First-principles data

CoNiAl2 (space group Cmmm), +1% biaxial strain parallel to (001), zero out-of-plane strain by PBEsol → mean nearest-neighbour (NN) spacing 2.474 Å, shortest Al nearest-neighbour distance 2.468 Å, maximum first-shell Al–neighbour separation r_max 2.941 Å
wurtzite GaAs (space group P63mc) by PBE → volume per atom 24 Å3/atom [observed: GaAs (F-43m): volume = 22.59 Å³/atom (diffraction)]
GeSiC2 (space group P-4m2), biaxially strained by -2.25% in the (001) plane by GFN1-xTB (tight binding) → volume per atom 11 Å3/atom
Sn3GeS2Se6 (space group P-3m1), biaxially strained by +1.6% in the (0001) plane by LDA → energy relative to the unstrained structure 3.896 meV per atom, direction-averaged in-plane stress σ_ip (positive for tension) 1.668 GPa
RuSe2 (space group Pa-3) by PBE+D3(BJ) → Voigt–Reuss–Hill shear modulus 100.4 GPa, E_VRH 247.4 GPa, C11 335.7 GPa, C12 62.43 GPa, C44 81.60 GPa
LuScAl2O6 (space group Imm2) by LDA (remark: doubtful: it includes the strain energy of another functional's geometry) → enthalpy of formation -3.6 eV/atom
alpha-AgF2 (space group Pbca), +1% biaxial strain in the (001) plane by r2SCAN+D3(BJ) → volume per atom 14 Å3/atom [observed: unstrained AgF2 (Pbca): volume = 13.59 Å³/atom (diffraction)]
C15 YIr2 (space group Fd-3m) by PBEsol (remark: without LO-TO splitting) → top zone-centre optical mode 225 cm⁻¹